DFT results

Within r²SCAN, In2Al5As6Sb in R3m (-0.75% biaxial strain in the (0001) plane) is found to have a cell length a of 4.107 Å, a c lattice constant of 71.72 Å, a mass density of 4.449 g cm⁻³, an average nearest-neighbor distance of 2.499 Å, a shortest Sb–X distance (X in the first shell) of 2.639 Å and a longest Sb bond length in the first coordination shell of 2.698 Å.

Within PBEsol, Ba2LuO3Br in P4/nmm is found to have an average volume per atom of 20 Å³/atom.

rock-salt HfN in Fm-3m (+5.4% shear strain between [110] and [001]) was studied in HSE06, where its theoretical band gap equals 0.0 eV. When unstrained HfN (Fm-3m) is measured, the band gap is 0 eV (a metal, no gap).

Within HSE06, B19 TiPt in Pmma (+3% uniaxial strain along [001]) is found to have an average volume per atom of 16 Å³/atom. As measured, unstrained TiPt (Pm-3m) has a volume of 16.26 Å³/atom (diffraction).